Calculated properties

crystal; symmetry; system; functional; remark; result; expt.
AsGa2BN4; Pm, #6; -; optB88-vdW; doubtful: it includes the strain energy of another functional's geometry; formation energy -0.27 eV/atom; -
Al6Sb5As; Pm, #6; +3% uniaxial strain along [100]; r2SCAN; -; electron effective mass 0.16 m_e; -
W3MoTe8; Pmm2; +3% biaxial strain in the (010) plane, other dimensions held; HSE06@PBE; -; calculated smallest direct gap 1.231 eV; -
RbAu5; P6/mmm; -; PBE; -; volume 22.7 Å³/atom; volume = 21.30 Å³/atom (diffraction)
CuZnTe2; Pmc21, #26; -; PBE; -; formation energy -0.22 eV/atom; -
In2GaS3; Immm, #71; -0.75% biaxial strain in the (001) plane; PBEsol; -; calculated band gap 0.00 eV; -
InNi2BiSb2; R3m, #160; on the lattice of InAu2BiSb2; PBE; -; calculated band gap 0.00 eV; -
In2PAs; P3m1, #156; -; PET-OMAD-S (machine-learned potential); -; volume 26.8 Å³/atom; -
BaSrZr2O6; I-42m; -; r2SCAN; -; formation energy -3.58 eV/atom; -
Mg2CdZnS4; Pm, #6; -; PBE; -; mean distance from the S site to its 4 nearest neighbours 2.466 Å; -
GaN; P63/mmc; -; PBE; -; "density 5.948 g/cm³; mean distance to the nearest neighbour 1.920 Å; lattice constant a 3.325 Å; lattice constant c 4.884 Å; shortest distance from Ga to another atom 1.920 Å"; GaN (zincblende, wurtzite): density = 6.1 g/cm³ (300 K)
HfZr3O8; P-4m2, #115; +2.4% uniaxial strain along [110], other dimensions held; PBE; -; "energy relative to the unstrained cell 8.394 meV/atom; uniaxial stress, positive in tension 9.901 GPa"; -
Cs2AgGaCl6; P4/mmm, #123; -; SevenNet-0 (machine-learned potential); -; formation energy -1.41 eV/atom; -
zirconium(IV) telluride; Cmce, #64; -; PBE; doubtful: it includes the strain energy of another functional's geometry; formation energy -0.87 eV/atom; ZrTe2 (P-3m1): formation enthalpy = -294.1 kJ/mol (powder, 298.15 K, fluorine combustion calorimetry)
InAl2P3; P3m1, #156; -; PBEsol; -; "density 3.289 g/cm³; mean distance to the nearest neighbour 2.396 Å; lattice constant a 3.954 Å; lattice constant c 19.52 Å; mean distance from the P site to its 4 nearest neighbours 2.429 Å"; -
MgZn5O6; Cm, #8; -; rigid-ion Morse (force field); -; lowest optical phonon at the zone centre (negative if imaginary) 96.87 cm⁻¹; -